First-principles data

formula & space group & case & method & result & lab value \\
\hline
chalcopyrite AgGaSe2 & I-42d & (110) surface, 4.2 Å film & vdW-DF-C09 & VBM depth below vacuum 6.10 eV & - \\
Mg$_{4}$AgAu$_{3}$ & Im-3m & - & DFT-LDA & N(E) within ~0.4 eV of E$_{F}$ 0.279 states/eV per atom; energy relative to the composition-weighted average of MgAu and MgAg in their Pm-3m forms -5.929 meV/atom & - \\
BiSbBr$_{6}$ & C2 & - & PBE+D3(BJ) & a-axis lattice constant 7.066 Å; unit-cell edge length b 12.24 Å; lattice parameter c 6.830 Å; crystallographic density D$_{x}$ 4.842 g cm⁻³; avg. NN distance r$_{NN}$ 2.835 Å; conventional-cell β 109.9 ° & - \\
PbSe & - & (110) film, about 13 Å thick, with Sn for the outermost Pb & rev-vdW-DF2 & CBM depth below vacuum 4.40 eV & - \\
cubic CdF$_{2}$ & - & - & GGA-PBE & computed lowest direct bandgap 3.474 eV & smallest direct gap = 8.7 eV \\
awaruite (FeNi$_{3}$) & - & - & BLYP & density of states at the Fermi level 0.749 states/eV per atom; mean Fermi speed 2.809 10⁵ m/s; spin polarization near the Fermi level -60.91 %; maximum local spin moment 2.794 μ_B & ordered moment = 2.97 μB (for Fe, neutron diffraction) \\
face-centered cubic Ru(111) slab & - & t$_{film}$ = 11.0 Å & GGA-PBE & E$_{surf}$ 2.34 J/m2 & - \\
LiCoPO$_{4}$(100) slab & I-4 & t$_{film}$ = 4.8 Å & PET-OMat-S (machine-learned potential) & E$_{surf}$ 0.55 J/m2 & - \\